DFT results

At the r2SCAN+D3(BJ) level, C22H12N2O2S (P-1, no. 2) (at 0.5 GPa) (remark: doubtful: the cell isn't fully relaxed; without LO-TO splitting) shows a maximum zone-center phonon frequency (no LO-TO splitting) of 3267 cm^-1.

At the GFN1-xTB (tight binding) level, Pt8S7Se (P1, no. 1) (-0.8% uniaxial strain along [010]) shows a computed electronic band gap of 0.2 eV.

According to MACE-MPA-0 (machine-learned potential), CrB-type GeY (Cmcm, no. 63) has an incompressibility of 77 GPa.

At the PBEsol level, CoNb5Zn4 (P4/mmm, no. 123) shows an isotropic aggregate VS of 2.816 km s⁻¹ and a ΘD (elastic) of 379.4 K.

According to DD-RSH-CAM, GaO6Y3 (Cmc2_1, no. 36) (at 2.5 GPa) has an absorption edge at α = 10 μm⁻¹ of 7.539 eV, an optical reflectivity at a wavelength of 589 nm of 8.686 %, a RI at 589 nm of 1.836, an Im(ñ) at 589 nm of 0.000, a RI at 193 nm of 2.095 and an Im(ñ) at 193 nm of 0.000.

When LaPO4 (monazite, P21/c) is measured, the Poisson's ratio is 0.28. At the MACE-MPA-0 (machine-learned potential) level, LaPO4 (I41/a) shows an elastic modulus C44 of 41.30 GPa, a Hill-averaged Poisson ratio of 0.367, a longitudinal sound velocity vl (polycrystalline) of 6.170 km s⁻¹, an isotropic aggregate VS of 2.826 km s⁻¹ and a ΘD (elastic) of 407.7 K.

According to r2SCAN, CaClCs2I3 (Immm, no. 71) has a computed minimum direct band gap of 4.753 eV.

At the PBEsol level, Cd3SSe2 (P3m1, no. 156) shows a volume per atom of 27 Å^3/atom.

Experimentally, unstrained AgCd2GaS4 (Pmn21) has a band gap of 2.28 eV (single crystal, 297 K, optical absorption edge). At the PBEsol+D3(BJ) level, wurtz-stannite AgCd2GaS4 (-2.4% uniaxial strain along [001]) shows a computed minimum direct band gap of 1.216 eV.

According to r2SCAN, CrN5Nb2Ti2 (R-3m, no. 166) (R-3m order with 29% unlike pairs) has a magnetic moment per atom of 0.3 μB/atom.

According to r2SCAN, CrPd6Rh (P4/mmm, no. 123) (-3% biaxial strain in the (110) plane) (remark: doubtful) has a lattice constant a of 5.502 Å, a c-axis lattice parameter of 3.818 Å, a ρ of 11.43 g/cm³, a mean nearest-neighbour (NN) spacing of 2.668 Å, a minimum distance from Pd to its nearest neighbors of 2.646 Å and a maximum distance from Pd to its first-shell neighbors of 2.792 Å.

At the N12-SX level, AuCdKS2 (P2/c, no. 13) (on the lattice of KAuCdSe2) shows a computed electronic band gap of 2.9 eV.